[EAM (force field)] tetragonal Cu4Co (P4_2/m) (remark: without LO-TO splitting): ω_max(Γ) = 287 cm^-1
[PET-MAD-S 1.6 (machine-learned potential)] InSb-I, +1.6% (110) biaxial strain: E_strain = 4.865 meV per atom, half-trace of the in-plane stress tensor (compression negative) = 1.350 GPa
[DFT-r2SCAN] cubic CsPbCl3 (Pm-3m), +1% uniaxial strain along [110]: volume per atom = 37 A^3/atom [expt.: unstrained CsPbCl3 (Pm-3m): volume 35.22 Å³/atom (diffraction)]
[EAM (force field)] monoclinic Ni3Pt3Fe2 (Cm): bulk modulus B0 = 175 GPa